| crystal | space group | theory | enthalpy of formation [eV per atom] | measured |
|---|---|---|---|---|
| TiZnAl2 | I4/mmm, No. 139 | SevenNet-l3i5 (machine-learned potential) | -0.3 | TiZnAl2 (alloy, Pm-3m): formation enthalpy -140 kJ/mol, or -0.3628 eV/atom (300 K, direct drop calorimetry) |